formula	symmetry	case	method	result	observed
La$_{3}$ScTe$_{6}$Y$_{2}$	P$\bar{1}$	-	r2SCAN	cell parameter a 4.414 Å; unit-cell edge length b 8.948 Å; c-axis length 9.976 Å	-
MgPd6Ga8	R-3	-	r2SCAN	cell parameter a 7.410 Å; c-axis length 15.47 Å; density 8.267 g/cm^3; average nearest-neighbour interatomic distance 2.528 Å; shortest nearest-neighbor distance 2.512 Å	-
ordered AlP$_{0.5}$As$_{0.5}$	Pmm2	substitutional Te on the As site (site 3 of 3), substitution level 1/6	r2SCAN	cell parameter a 3.960 Å; unit-cell edge length b 3.960 Å; c-axis length 16.87 Å; ⟨d⟩ from the doped site to its 4 NNs 2.689 Å; change in average atomic volume 1.702 %	-
Rh$_{2}$SnTi	Immm	-	r2SCAN	cell parameter a 4.119 Å; unit-cell edge length b 4.120 Å; c-axis length 7.313 Å; density 9.964 g/cm^3; average nearest-neighbour interatomic distance 2.754 Å; average distance between Sn and its 12 nearest neighbours 2.807 Å	-
D024 Pt$_{3}$Ti	-	-	r2SCAN	cell parameter a 5.551 Å; c-axis length 9.039 Å; density 17.44 g/cm^3; average nearest-neighbour interatomic distance 2.770 Å; shortest nearest-neighbor distance 2.770 Å	a = 5.52, c = 9.029 Å (D0_24, Ni3Ti type)
BaLi$_{2}$SiTe$_{4}$	I$\bar{4}$2m	-	r2SCAN	cell parameter a 7.565 Å; c-axis length 8.918 Å	-
Al$_{2}$CuMnPt$_{2}$Ti$_{2}$	P$\bar{4}$m2	substitutional Ge on the Al site, substitution level 1/8	r2SCAN	cell parameter a 4.282 Å; c-axis length 6.100 Å; ⟨d⟩ from the doped site to its 8 NNs 2.652 Å; change in average atomic volume 0.173 %	-
half-Heusler GePdZr	F$\bar{4}$3m	substitutional Hf on the Zr site, substitution level 1/8	r2SCAN	cell parameter a 6.129 Å; ⟨d⟩ from the doped site to its 4 NNs 2.643 Å; change in average atomic volume -0.200 %	-
Ge$_{6}$Ir$_{7}$Y$_{4}$	Im$\bar{3}$m	-	r2SCAN	cell parameter a 8.359 Å	a = 8.324 Å (U4Re7Si6 type)
ordered ZrI$_{0.5}$Br$_{2.5}$	Amm2	-	r²SCAN+D3(BJ)	cell parameter a 6.313 Å; unit-cell edge length b 11.74 Å; c-axis length 7.069 Å	-
Mo$_{3}$S$_{4}$	R$\bar{3}$	-	r2SCAN	cell parameter a 9.239 Å; c-axis length 10.98 Å	a = 9.2, c = 10.88 Å (α)
L12-ordered CoPt$_{3}$	-	substitutional Mo on the Pt site, substitution level 1/24	PBEsol	cell parameter a 3.827 Å; ⟨d⟩ from the doped site to its 12 NNs 2.673 Å; change in average atomic volume -0.225 %	-
Ti4AlN3	P63/mmc	Pd substituting for Al, 12.5% Pd	r2SCAN	cell parameter a 2.978 Å; c-axis length 23.45 Å; ⟨d⟩ from the doped site to its 12 NNs 2.904 Å; change in average atomic volume 0.011 %	-
ordered PbSe$_{0.25}$Te$_{0.75}$	Pmmm	substitutional Sn on the Pb site (site 3 of 3), substitution level 1/16	r2SCAN	cell parameter a 4.550 Å; unit-cell edge length b 6.452 Å; c-axis length 9.107 Å; ⟨d⟩ from the doped site to its 6 NNs 3.185 Å; change in average atomic volume -0.483 %	-
Al$_{5}$Pd	I4/mcm	substitutional Cd on the Al site (9-fold site), substitution level 1/40	r2SCAN	cell parameter a 6.385 Å; c-axis length 9.944 Å; ⟨d⟩ from the doped site to its 9 NNs 2.856 Å; change in average atomic volume 0.609 %	-
In$_{2}$Pt$_{5}$	Cccm	-	r2SCAN	cell parameter a 6.850 Å; unit-cell edge length b 12.26 Å; c-axis length 5.693 Å; density 16.74 g/cm^3; average nearest-neighbour interatomic distance 2.747 Å; shortest nearest-neighbor distance 2.723 Å	-
SnGe5Te6	Cm	-	r2SCAN	cell parameter a 7.827 Å; unit-cell edge length b 4.232 Å; c-axis length 20.94 Å	-
ordered Sn$_{0.6}$Ge$_{0.4}$S$_{0.4}$Se$_{1.6}$	P$\bar{3}$m1	substitutional Cl on the S site, substitution level 1/6	rVV10	cell parameter a 3.860 Å; c-axis length 29.03 Å; ⟨d⟩ from the doped site to its 3 NNs 2.853 Å; change in average atomic volume 0.768 %	-
Ta6Zn7	R-3m	-	r2SCAN	cell parameter a 5.016 Å; c-axis length 27.30 Å; density 12.92 g/cm^3; average nearest-neighbour interatomic distance 2.592 Å; shortest nearest-neighbor distance 2.469 Å	a = 5.035, c = 27.528 Å (cell quoted from ICSD entry 652935)
cuprous aluminum tetrachloride (CuAlCl$_{4}$)	No. 33	sulfur incorporated on the chlorine sublattice (S$_\text{Cl}$) (site 1 of 4), 1 in 16	r2SCAN	cell parameter a 12.86 Å; unit-cell edge length b 7.656 Å; c-axis length 6.068 Å; ⟨d⟩ from the doped site to its 2 NNs 2.155 Å; change in average atomic volume 1.013 %	-
Ba2Ag4Bi3Sb	C222	Pb substituting for Bi (5-fold site), 1 in 9	PBEsol	cell parameter a 6.929 Å; unit-cell edge length b 6.936 Å; c-axis length 11.55 Å; ⟨d⟩ from the doped site to its 5 NNs 2.813 Å; change in average atomic volume -0.222 %	-
BaCu$_{2}$MgSi$_{2}$	P$\bar{3}$m1	substitutional Zn on the Cu site, 12.5% Zn doping	r2SCAN	cell parameter a 4.190 Å; c-axis length 7.774 Å; ⟨d⟩ from the doped site to its 7 NNs 2.683 Å; change in average atomic volume 0.834 %	-
GeO$_{8}$Zr$_{3}$	I$\bar{4}$2m	substitutional Pb on the Ge site, substitution level 1/4	HSE06	cell parameter a 5.035 Å; c-axis length 10.48 Å; ⟨d⟩ from the doped site to its 4 NNs 2.018 Å; change in average atomic volume 1.686 %	-
W2V2S5Se3	P3m1	Sb substituting for W (site 2 of 2), 1 in 6	rVV10	cell parameter a 3.328 Å; c-axis length 24.90 Å; ⟨d⟩ from the doped site to its 6 NNs 2.714 Å; change in average atomic volume 2.947 %	-